Computed values

At the r2SCAN+U level, cubic K14Cu12O13 (space group Pm-3m, #221) shows a cell volume per atom of 21.5 Å3/atom. At the r2SCAN, for the best-conducting or the mean polarisation level, tetragonal NaBi3 (space group P4/mmm, #123) shows a lowest plasmon resonance energy (max-conductivity or avg. polarization) of 4.87 eV. At the r2SCAN level, monoclinic MnTi2O5 (space group C2/c, #15) (remark: without LO-TO splitting) shows a highest optical phonon frequency at Γ of 742 cm-1. At the r2SCAN level, monoclinic LuOSe (space group C2/m, #12) shows a modulus of rigidity of 53 GPa and a Young's modulus of 136 GPa. According to r2SCAN, rhombohedral Li2BC (space group R3m, #160) (spin-orbit: if heavy) has an electrical resistivity of a square nanowire 8 nm wide at 300 K (r2SCAN, with any SOC correction) of 15.9 micro-ohm cm. At the r2SCAN level, rhombohedral Ca3ZnAl6O13 (space group R3m, #160) shows a cell volume per atom of 14.1 Å3/atom. According to HSE06, monoclinic Cs4Hg3Cd3Te6S2 (space group C2, #5) has a calculated E_gap of 2.13 eV. At the r2SCAN level, VCu5AgBe3 (space group P4mm) shows a ρ of 7.47 g cm⁻³, an energy relative to the most stable decomposition products of 71 meV atom⁻¹, an E_coh of 3.87 eV per atom and a N(EF) of 0.28 per eV per atom. At the r2SCAN level, LiYSnBi (space group P4/nmm) shows a formation energy from the elements of -0.68 eV per atom. According to r2SCAN, Zn3Ga9O16 (space group P-4m2) has a compression modulus of 193 GPa. According to r2SCAN, from the Fermi surface, cubic Nb2OF4 (space group Im-3m, #229) has a mean plasma frequency of 2.19 eV. According to r2SCAN, Zn5Ga9Ge5BN20 (space group I-4) has a magnetic moment per atom of 0.00 Bohr magnetons per atom. At the HSE06 level, α-SnSe shows a cell volume per atom of 27.9 Å3/atom. As measured, SnSe (Fm-3m) has a volume of 27.27 Å³/atom (diffraction). At the r2SCAN level, trigonal PdCu5Zn6 (space group P-3m1, #164) shows a cell volume per atom of 12.7 Å3/atom. According to HSE06, monoclinic Zr4NbN7 (space group C2/m, #12) has a calculated E_gap of 0.56 eV. At the r2SCAN with independent particles and HSE06's gap level, hexagonal Rb3MgTiBr9 (space group P6_3, #173) shows an Abbe no. of 6.8, a polarization anisotropy of the absorption onset of 0.01 eV, an independent-particle electronic dielectric constant of 3.58, a photovoltaic efficiency limit for an absorber thickness of 500 nm of 5.3 % and an optical absorption coefficient α at 589 nm of 0.00 per μm.